First-principles data

Formula	Space group	System	Functional	Remark	Result	measured
olivine-type Cd2GeO4	Pnma	on the r2SCAN structure	LC-ωPBE	-	theoretical min. direct gap 8.20 eV	-
CdSiP2	I-42d	-	optB86b-vdW	-	formation energy -0.20 eV atom⁻¹	formation enthalpy -108.8 kJ/mol, or -0.2819 eV/atom
UAs2	P4/nmm	-	r2SCANh	-	formation energy -1.05 eV atom⁻¹	formation enthalpy -251 kJ/mol, or -0.8671 eV/atom (298 K)
rock-salt CaO	Fm-3m	-	RPBE	-	C33 175 GPa; C44 73.6 GPa; C66 73.6 GPa	C44 81 GPa (single crystal, single-crystal ultrasonics)
pyrochlore Ta2Sn2O7	-	on the r2SCAN structure	G₀W₀@r2SCAN, plus r2SCAN's shift by spin-orbit coupling	-	theoretical band gap Eg 2.59 eV	-
HfGeO4	I41/a	-	vdW-DF-cx	-	formation energy -2.73 eV atom⁻¹	-
β-NaFeO2-type GaLiSe2	-	-	vdW-DF3-opt2	-	formation energy -0.89 eV atom⁻¹	-
rock-salt NaBr	-	on the r2SCAN+rVV10 structure	diffusion Monte Carlo	-	cohesive energy (Ec) 3.09 eV atom⁻¹	cohesive energy 581 kJ/mol (heats of formation)
paraelectric SbSI	Pnma	-	r2SCAN+D3	-	G_iso 11.6 GPa; isotropic modulus of elasticity E 29.1 GPa; Poisson coefficient ν in the isotropic approximation 0.259; C11 29.8 GPa; C12 9.3 GPa; C13 8.6 GPa	-
TaGa3Sr3Si2O14	P321	-	r2SCAN+rVV10, corrected for spin-orbit coupling	-	theoretical min. direct gap 4.77 eV	-
niningerite (MgS)	-	-	RPBE	-	theoretical band gap Eg 2.85 eV	-
MoNa2O4	Fd-3m	-	DFT-HSE06	-	optical permittivity ε_opt 2.69	-
cubic SrF2	Fm-3m	on the r2SCAN structure	r2SCAN0	-	theoretical band gap Eg 10.15 eV	-
orthorhombic FeLaO3	Pnma	-	DFT-r2SCAN	-	unit cell dimension a 5.581 angstrom; length of lattice vector b 7.861 angstrom; cell parameter along the c axis 5.553 angstrom	a = 5.565, b = 7.855, c = 5.556 Å (orthorhombic perovskite, Pnma setting, powder X-ray diffraction, on the paper's own axes)
scheelite-type CaMoO4	I41/a	on the r2SCAN structure	G₀W₀@PBE	-	theoretical band gap Eg 5.60 eV	band gap 4.5 eV (tetragonal scheelite, single crystal, optical absorption)
MAX-phase GaTi2N	-	-	BLYP	-	C33 249 GPa; C44 102 GPa; C66 95.7 GPa	-
WTe2	Pmn21	-	r2SCAN+D4	the same as without the splitting, since it is a metal in r²SCAN+D4	ω_max(Γ) with LO-TO splitting 240 cm^-1	-
Sr(NO3)2	Pa-3	-	DFT (LDA)	-	cell volume per atom 12.0 Å3/atom	volume 13.23 Å³/atom (diffraction)
orthorhombic ScGdO3	-	-	RPBE	-	formation energy -3.31 eV atom⁻¹	-
stibnite Sb2S3	Pnma	on the r2SCAN+rVV10 structure	QSGW	-	theoretical min. direct gap 2.23 eV	smallest direct gap 1.72 eV (single crystal, optical absorption)
olivine-type Mg2GeSe4	-	-	PBE0	-	unit cell dimension a 13.517 angstrom; length of lattice vector b 7.862 angstrom; cell parameter along the c axis 6.329 angstrom	-
CrF3	R-3c	-	RPBE	-	cell volume per atom 13.4 Å3/atom	-
Pb5Ge3O11	P3	-	vdW-DF3-opt2	-	formation energy -1.54 eV atom⁻¹	-
perovskite CoRbF3	-	-	r2SCAN+U, harmonic	without LO-TO splitting	highest-frequency Γ mode without LO–TO splitting 393 cm^-1	highest zone-centre phonon 372.6 cm⁻¹ (infrared reflectivity fit)